DFT results

Compound	Symmetry	Case	Method	Remark	Result	experiment
cubic ordered Cd0.75Zn0.25O	P-43m	+1% biaxial strain in the (110) plane	HSE06	-	minimum optical phonon frequency ω_min at the Γ point (imaginary modes negative) 83.81 cm-1	-
monoclinic Ba-Sr-Cu-Ga compound Ba2SrCu6Ga3	C2/m	-	PBEsol	-	calculated energy band gap 0.00 eV	-
orthorhombic Eu2GeMg2Si	Pmc21	-	MACE-MPA-0 (machine-learned potential)	-	minimum optical phonon frequency ω_min at the Γ point (imaginary modes negative) 65.36 cm-1	-
hexagonal Cu-Al compound Cu3Al5	P-6m2	-	PBEsol	-	density of electronic states g(E) within roughly 0.2 eV on either side of the Fermi level 0.266 states/eV per atom	-
monoclinic SrY2Te4 (strontium yttrium telluride)	P2/m	-	PBEsol	-	θ_D from the mean sound velocity 200.0 K	-
rhombohedral AlBa2Si	R3m	on the lattice of Ba2GaAl	r2SCAN	-	calculated energy band gap 0.00 eV	-
C38-type AlGeMn	-	-2% uniaxial strain along [001]	AM05	-	density of electronic states g(E) within roughly 0.2 eV on either side of the Fermi level 0.554 states/eV per atom; degree of spin polarisation around E_F -14.40 %; maximum local spin moment 2.061 Bohr magnetons	unstrained AlGeMn (Cu2Sb type, P4/nmm): ordered moment = 1.7 μB (for Mn, M(I) site)
monoclinic LaYTa2O8 (lanthanum yttrium tantalum oxide)	P2	-2.4% biaxial strain in the (001) plane	DD-RSH-CAM	-	calculated E_g (direct) 7.151 eV	-
orthorhombic Zr-W-Al-Ga compound Zr4W4Al3Ga	Amm2	-	r2SCAN	without LO-TO splitting	top zone-centre optical mode 367 cm-1	-
trigonal Cd2PbSTe2	P3m1	-	r2SCAN	-	volume 34.8 Å³ per atom	-
monoclinic ZrSe2 (zirconium selenide)	C2/m	-	HSE06	-	calculated E_g (direct) 1.335 eV	ZrSe2 (P-3m1): smallest direct gap = 1.61 eV
cubic Cu-Sn-Bi compound CuSnBi	F-43m	-	HSE06	-	volume 24.5 Å³ per atom	-